Calculated properties

Q: What does rev-vdW-DF2 give for a two-dimensional crystal of HfS5SeSn2 (#8) (layer count 1) (remark: doubtful)?
A: The EA is 5.83 eV.

Task: estimate the PBE+D3(BJ) result for In3SbP2 (I-4m2).
Answer: V/N 28.6 Å³/atom

Task: estimate the HSE06@PBE result for a (11-20)-oriented surface of GeS (#160) (3.8 Å thick layer).
Answer: theoretical band-gap energy 1.72 eV
Experiment gives bulk GeS (Pnma) a band gap of 1.65 eV.

Q: What does PBE0@PBE give for a two-dimensional crystal of Bi2STe2 (#166) (2 ML)?
A: The theoretical band-gap energy is 1.34 eV.
Experimentally, bulk Bi2STe2 (R-3m) has a band gap of 0.22 eV (polycrystal, from the Seebeck coefficient against temperature).